Calculations on MnGeTe$_{4}$ (space group C2/m) with MS0 yield a magnetic moment of 0.44 μ_B/atom.
With r2SCAN meta-GGA, we obtain for Fe4Pd3 (space group I4/mmm) a magnetic moment of 1.87 μ_B/atom.
Calculations on MgMnSn$_{2}$O$_{6}$ (space group R3) with r2SCAN+rVV10 yield a magnetic moment of 0.50 μ_B/atom.
Calculations on LaIrCoO$_{6}$ (space group P312) with BLYP yield a magnetic moment of 0.30 μ_B/atom.
Calculations on NbFeIrNi (space group Pmmm) ((001) biaxial strain, ε = -4.5%) with PBEsol+SOC yield a magnetic moment of 0.27 μ_B/atom.
With r2SCAN meta-GGA, we obtain for CePt (space group Cmcm) (+3.6% uniaxial strain parallel to [100]) a magnetic moment of 0.43 μ_B/atom.
Calculations on MnS (space group P63/mmc) with DFT-LDA (remark: not the ground state) yield a magnetic moment of 1.06 μ_B/atom.
With DFT (PBEsol), we obtain for Ni$_{2}$MnGa (space group I4/mmm) (under 5 GPa) a magnetic moment of 0.99 μ_B/atom. In the lab, Ni2MnGa (martensite) at ambient pressure shows a saturation moment per atom of 1 μB (approximate, read from composition map).
Calculations on V$_{3}$S$_{2}$Te$_{4}$ (space group P3m1) (spin-polarized, FM) with v2-sregTM yield a magnetic moment of 0.34 μ_B/atom.
With HSE06 hybrid DFT, we obtain for ZrNi$_{6}$Zn (space group P$\bar{6}$m2) a magnetic moment of 0.22 μ_B/atom.
Calculations on WOs$_{2}$Ni (space group P4/mmm) (fixed WFe$_{2}$Ni cell) with DFT-LDA yield a magnetic moment of 0.00 μ_B/atom.
With HSE06 hybrid DFT, we obtain for CrZr2NbN4 (space group I-4m2) (spins ferromagnetic) a magnetic moment of 0.40 μ_B/atom.
With HISS, we obtain for MnCo3 (space group P63/mmc) (on the lattice of WCo3) (remark: doubtful: a control may not isolate what it is meant to, or may not be quite as described) a magnetic moment of 2.55 μ_B/atom. When unstrained Co0.75Mn0.25 (alloy, Fm-3m) is measured, the saturation moment per atom is 0.5 μB (magnetisation).
With MS1, we obtain for Fe$_{5}$Sn (space group P4/mmm) a magnetic moment of 2.11 μ_B/atom.
Calculations on MnRu$_{4}$Pb$_{3}$ (space group I4/mmm) ((001) biaxial strain, ε = -0.8%) with HISS yield a magnetic moment of 0.00 μ_B/atom.
Calculations on MnPt$_{3}$ (space group P4/mmm) (ε$_{biax}$ = +2.4% in the (001) plane, all other strains zero) with v2-sregTM yield a magnetic moment of 0.00 μ_B/atom. Experiment gives unstrained MnPt3 (Pm-3m) a saturation moment per atom of 1.01 μB.
With r2SCAN meta-GGA, we obtain for Co2Ni2IrAl5 (space group P2/m) a magnetic moment of 0.21 μ_B/atom.
With HSEsol, we obtain for Sr3Fe2O4I2 (space group I4/mmm) a magnetic moment of 0.73 μ_B/atom.
Calculations on C20H14MnS10 (space group P-1) with r2SCAN+rVV10 yield a magnetic moment of 0.07 μ_B/atom.
With MS-PBEl, we obtain for Sc$_{2}$Ni$_{3}$MnGe$_{4}$ (space group P$\bar{4}$m2) (remark: doubtful) a magnetic moment of 0.23 μ_B/atom.
With DFT (PBEsol), we obtain for TiTe$_{3}$ (space group P4/mmm) ((110) biaxial strain, ε = -2%) a magnetic moment of 0.51 μ_B/atom.
Calculations on Cu$_{2}$MnGeS$_{4}$ (space group I$\bar{4}$2m) with SOGGA11 yield a magnetic moment of 0.62 μ_B/atom.
Calculations on V$_{4}$Mn$_{5}$O$_{12}$ (space group C2/c) with PBEsol+SOC yield a magnetic moment of 1.45 μ_B/atom.
Calculations on CrHgO$_{2}$ (space group R$\bar{3}$m) (↑↓↑↓ spin order) with r2SCAN meta-GGA yield a magnetic moment of 0.00 μ_B/atom.